Calculated properties

compound; space group; case; functional; remark; result; experimental value
rhombohedral MgCdZn3Te5; R3m; -; DFT-PBEsol; -; "hole effective mass (harmonic mean over directions) 0.238 m₀; shear modulus (VRH average) 17.68 GPa; isotropic Young's modulus in the Voigt–Reuss–Hill (VRH) scheme 46.85 GPa; C11 71.85 GPa; C12 31.05 GPa"; -
Sr2NiO2F2; I4/mmm; -; WC; -; min. optical phonon freq. at Γ (imag. as negative) 126.7 cm-1; -
monoclinic MgGa2Se2Te2; C2; -; BEEF-vdW; -; min. optical phonon freq. at Γ (imag. as negative) 58.18 cm-1; -
rhombohedral SrHfO3 (strontium hafnate); R-3c; on the lattice of SrTiO3; DFT-HSE06; -; theoretical lowest direct bandgap 6.154 eV; SrHfO3 (Pnma): band gap = 6.1 eV (film, spectroscopic ellipsometry)
Au2MgZn; P4/mmm; on the lattice of Au2AgZn; LAK; doubtful; average Fermi velocity 11.85 10⁵ m/s; -
monoclinic NaLa2TaS6; P21/c; -; BEEF-vdW; doubtful: it includes the strain energy of another functional's geometry; formation enthalpy -1.72 eV per atom; -
trigonal ScAgSe2; P-3m1; at 3 GPa; DFT (LDA); -; average volume per atom 19.4 Å³/atom; -
tetragonal Nb2Pt3; I4/mmm; on the lattice of Hf2Pt3; AM05; -; theoretical E_gap 0.00 eV; -
Zr3Se2SH3Cl3; Cm; -; DFT (LDA); doubtful: it includes the strain energy of another functional's geometry; mixing energy relative to ZrSHCl and ZrSeHCl in the R3m structure 0.344 meV atom⁻¹; -
orthorhombic VSi; Pnma; -; DFT-HSE06; without LO-TO splitting; highest Γ-point phonon frequency 490 cm-1; -
triclinic Ag2PAsO6; P-1; -; DFT-PBEsol; -; min. optical phonon freq. at Γ (imag. as negative) 34.13 cm-1; -
BiTaO4; P2/c; -; DFT-HSE06; -; theoretical E_gap 3.89 eV; BiTaO4 (phase not stated): band gap = 2.7 eV
La2CuAg; R3m; -; PET-OMat-S (machine-learned potential); without LO-TO splitting; highest Γ-point phonon frequency 123 cm-1; -
geikielite (magnesium titanate); R-3; -; vdW-DF-cx; -; average volume per atom 10.4 Å³/atom; volume = 10.26 Å³/atom (diffraction)
orthorhombic TaIr; Pnma; -; DFT (LDA); doubtful: it includes the strain energy of another functional's geometry; formation enthalpy -0.55 eV per atom; -
cubic Gd3GaO; Pm-3m; -; DFT-HSE06; not the ground state; "density of states within about 0.2 eV of the Fermi energy 0.461 states/eV per atom; spin polarization around the Fermi energy 39.25 %; shear modulus (VRH average) 26.23 GPa; isotropic Young's modulus in the Voigt–Reuss–Hill (VRH) scheme 70.79 GPa; C11 121.6 GPa; C12 56.60 GPa"; -
tetragonal Ta3Au; P4/mmm; -; LDA+SOC; -; theoretical E_gap 0.00 eV; Ta3Au (A15, Pm-3n): band gap = 0 eV (a metal, no gap)
orthorhombic SrAgGa2Sn; Imm2; -; DFT-r2SCAN; -; "density of states within about 0.2 eV of the Fermi energy 0.296 states/eV per atom; Drude plasma energy ħω_p averaged over directions 5.086 eV; direction-averaged resistivity scaling figure of merit (ρ0λ) 18.31 10⁻¹⁶ Ω m²"; -
Ti2N2O; C2/m; -; r2SCAN+D3(BJ); -; theoretical E_gap 0.82 eV; -
pilsenite (Bi4Te3); R-3m; -; DFT-HSE06; -; average volume per atom 35.3 Å³/atom; volume = 34.22 Å³/atom (diffraction)
triclinic CaMg3Bi2N6; P1; -; HISS+SOC; -; theoretical E_gap 2.28 eV; -
monoclinic Al2B2As3P; Pm; -; r2SCAN+D3(BJ)+SOC; -; "hole effective mass (harmonic mean over directions) 0.392 m₀; mixing energy relative to AlBP2 and AlBAs2 in the Pmn21 structure 27.90 meV atom⁻¹"; -
tetragonal GaAl2N3; I-4m2; -3% biaxial strain in the (001) plane; DFT-PBEsol; -; "lattice parameter a 3.034 Å; unit-cell parameter c 13.63 Å; density ρ 4.386 g/cm³; avg. NN distance rNN 1.886 Å; minimum first-shell distance around Ga 1.927 Å; longest Ga–neighbour distance in the first coordination sphere 1.927 Å"; -
rhombohedral SiCl3; R-3; -; HSE06+D3; -; average volume per atom 31.4 Å³/atom; -
La2NiZn; R3m; -; MACE-MPA-0 (machine-learned potential); doubtful: it relaxed to a cell whose proportions differ from the given one's by over 8%; B0 41 GPa; -
orthorhombic RhNiAg4; Pmmm; on the lattice of RhPdAg4; DFT-HSE06; doubtful; spin polarization around the Fermi energy -29.51 %; -
hexagonal SrPdSb; P63/mmc; -; r2SCAN+SOC; -; density of states within about 0.2 eV of the Fermi energy 0.746 states/eV per atom; -
YHf2N3; P-3m1; -1% uniaxial strain along [0001]; r2SCAN+D3(BJ)-ATM; -; "density of states within about 0.2 eV of the Fermi energy 0.237 states/eV per atom; strain energy per atom 1.478 meV atom⁻¹; longitudinal stress in uniaxial tension (+) or compression (−) -3.869 GPa"; -
cubic Ag3Ga; Pm-3m; +1.6% biaxial strain in the (111) plane; DFT-PBEsol; -; "density of states within about 0.2 eV of the Fermi energy 0.315 states/eV per atom; average Fermi velocity 11.22 10⁵ m/s; strain energy per atom 4.445 meV atom⁻¹; mean biaxial stress (tension positive) 2.324 GPa"; -
tetragonal Ta4AlGe; I422; -; DFT-PBEsol; -; "C33 344.0 GPa; C44 139.1 GPa; Drude plasma energy ħω_p averaged over directions 3.693 eV; ab-plane unscreened plasma frequency 2.933 eV; c-axis Drude plasma frequency 4.869 eV; direction-averaged resistivity scaling figure of merit (ρ0λ) 14.41 10⁻¹⁶ Ω m²"; -
tetragonal Cu4MnSe4; I-42m; at 8 GPa; DFT-r2SCAN; -; average volume per atom 17.7 Å³/atom; -
orthorhombic HfVZnGa; F222; -; PET-OMat-S (machine-learned potential); -; highest Γ-point phonon frequency of the simulation cell 232.1 cm-1; -